{"compound": "Cu3N", "space_group": "Pm-3m", "method": "r²SCAN", "lattice parameter along the a axis [Å]": 3.787, "crystal density [g/cc]": 6.258, "average distance from each atom to its closest neighbor [Å]": 1.893, "shortest center-to-vertex distance in the Cu coordination polyhedron [Å]": 1.893, "longest Cu bond length in the first coordination shell [Å]": 1.893, "lab value": "a = 3.807 Å (ReO3 type), density 5.84 g/cm³ (298 K)"}
{"compound": "GaBN2", "space_group": "Aem2", "system": "at 1 GPa", "method": "r²SCAN+rVV10", "lattice parameter along the a axis [Å]": 5.813, "cell length b [Å]": 5.987, "unit-cell parameter c [Å]": 4.784, "crystal density [g/cc]": 4.331, "average distance from each atom to its closest neighbor [Å]": 1.551, "shortest center-to-vertex distance in the B coordination polyhedron [Å]": 1.454}
{"compound": "ScCuSSe", "space_group": "C2/m", "method": "r²SCAN", "lattice parameter along the a axis [Å]": 13.97, "cell length b [Å]": 3.783, "unit-cell parameter c [Å]": 6.604, "crystal density [g/cc]": 4.641, "average distance from each atom to its closest neighbor [Å]": 2.393, "conventional-cell β [deg]": 115.8}
{"compound": "BaMgCu", "space_group": "P4/nmm", "system": "(001) in-plane biaxial strain of +1%", "method": "r²SCAN", "lattice parameter along the a axis [Å]": 4.398, "unit-cell parameter c [Å]": 9.418, "crystal density [g/cc]": 4.106, "average distance from each atom to its closest neighbor [Å]": 2.960, "shortest center-to-vertex distance in the Mg coordination polyhedron [Å]": 2.738, "longest Mg bond length in the first coordination shell [Å]": 3.110}
{"compound": "Co3Al2", "space_group": "P4/mmm", "system": "(001) in-plane biaxial strain of +1%", "method": "GGA-PBEsol", "lattice parameter along the a axis [Å]": 2.828, "unit-cell parameter c [Å]": 13.99, "crystal density [g/cc]": 6.849, "average distance from each atom to its closest neighbor [Å]": 2.435, "shortest center-to-vertex distance in the Al coordination polyhedron [Å]": 2.444, "longest Al bond length in the first coordination shell [Å]": 2.452}
{"compound": "CoFe7B4", "space_group": "Amm2", "system": "at 12 GPa", "method": "GGA-PBEsol", "lattice parameter along the a axis [Å]": 6.936, "cell length b [Å]": 4.078, "unit-cell parameter c [Å]": 6.972, "crystal density [g/cc]": 8.305, "average distance from each atom to its closest neighbor [Å]": 2.074, "shortest center-to-vertex distance in the Fe coordination polyhedron [Å]": 2.098}
{"compound": "Ti2Cu3", "space_group": "P4/nmm", "system": "(001) in-plane biaxial strain of +1.2%", "method": "r²SCAN", "lattice parameter along the a axis [Å]": 3.155, "unit-cell parameter c [Å]": 13.77, "crystal density [g/cc]": 6.936, "average distance from each atom to its closest neighbor [Å]": 2.587, "shortest center-to-vertex distance in the Cu coordination polyhedron [Å]": 2.551, "longest Cu bond length in the first coordination shell [Å]": 3.155, "lab value": "unstrained Ti2Cu3 (Ti2Cu3 type, P4/nmm): a = 3.14 Å"}
{"compound": "CH3N3O2S", "space_group": "P-1", "system": "at 1.5 GPa", "method": "r²SCAN+D3(BJ)", "lattice parameter along the a axis [Å]": 5.476, "cell length b [Å]": 5.729, "unit-cell parameter c [Å]": 7.277, "crystal density [g/cc]": 1.973, "average distance from each atom to its closest neighbor [Å]": 1.213, "shortest center-to-vertex distance in the O coordination polyhedron [Å]": 1.433, "lab value": "CH3N3O2S (P-1): a = 5.624, b = 5.95, c = 7.633 Å (single crystal, 120 K, single-crystal X-ray diffraction, on the paper's own axes)"}
{"compound": "Bi", "space_group": "Pnma", "system": "at 2 GPa", "method": "GGA-PBEsol", "lattice parameter along the a axis [Å]": 6.176, "cell length b [Å]": 4.511, "unit-cell parameter c [Å]": 4.505, "crystal density [g/cc]": 11.06, "average distance from each atom to its closest neighbor [Å]": 3.214, "shortest center-to-vertex distance in the Bi coordination polyhedron [Å]": 3.214, "lab value": "Bi (rhombohedral A7, R-3m) at ambient pressure: density 9.803 g/cm³ (298 K)"}
{"compound": "NbW3S5Te3", "space_group": "P3m1", "system": "-1.5% biaxial strain in the (0001) plane", "method": "r²SCAN+D3(BJ)", "lattice parameter along the a axis [Å]": 3.285, "unit-cell parameter c [Å]": 26.05, "crystal density [g/cc]": 8.099, "average distance from each atom to its closest neighbor [Å]": 2.498, "shortest center-to-vertex distance in the W coordination polyhedron [Å]": 2.405, "longest W bond length in the first coordination shell [Å]": 2.708}
{"compound": "TiRu6Si5", "space_group": "Cmmm", "system": "-0.5% uniaxial strain along [010]", "method": "r²SCAN", "lattice parameter along the a axis [Å]": 4.156, "cell length b [Å]": 12.40, "unit-cell parameter c [Å]": 5.871, "crystal density [g/cc]": 8.720, "average distance from each atom to its closest neighbor [Å]": 2.512, "shortest center-to-vertex distance in the Ru coordination polyhedron [Å]": 2.493}
{"compound": "PdTeO3", "space_group": "P21/m", "method": "r²SCAN+rVV10", "lattice parameter along the a axis [Å]": 3.883, "cell length b [Å]": 6.236, "unit-cell parameter c [Å]": 6.383, "crystal density [g/cc]": 6.215, "average distance from each atom to its closest neighbor [Å]": 1.931, "conventional-cell β [deg]": 102.8}
{"compound": "Mg3Hg4Se2Te5", "space_group": "R3m", "system": "uniaxial strain ε = +1.6% along [0001]", "method": "HSE", "lattice parameter along the a axis [Å]": 4.505, "unit-cell parameter c [Å]": 78.31, "crystal density [g/cc]": 6.049, "average distance from each atom to its closest neighbor [Å]": 2.744, "shortest center-to-vertex distance in the Te coordination polyhedron [Å]": 2.781, "longest Te bond length in the first coordination shell [Å]": 2.855}
{"compound": "HgZn3S4", "space_group": "P3m1", "system": "-1% biaxial strain in the (0001) plane", "method": "r²SCAN", "lattice parameter along the a axis [Å]": 3.843, "unit-cell parameter c [Å]": 12.98, "crystal density [g/cc]": 5.251, "average distance from each atom to its closest neighbor [Å]": 2.347, "shortest center-to-vertex distance in the S coordination polyhedron [Å]": 2.310, "longest S bond length in the first coordination shell [Å]": 2.520}
{"compound": "Pt3Pd4Cu", "space_group": "I4/mmm", "system": "at 15 GPa", "method": "GGA-PBEsol", "lattice parameter along the a axis [Å]": 3.785, "unit-cell parameter c [Å]": 15.14, "crystal density [g/cc]": 16.45, "average distance from each atom to its closest neighbor [Å]": 2.645, "average Pd-site bond length (12 nearest neighbors) [Å]": 2.677}
{"compound": "IrO3", "space_group": "R-3c", "system": "(11-20) in-plane biaxial strain of -2%", "method": "r²SCAN", "lattice parameter along the a axis [Å]": 4.765, "unit-cell parameter c [Å]": 12.53, "crystal density [g/cc]": 9.577, "average distance from each atom to its closest neighbor [Å]": 1.906, "shortest center-to-vertex distance in the O coordination polyhedron [Å]": 1.902, "longest O bond length in the first coordination shell [Å]": 1.917}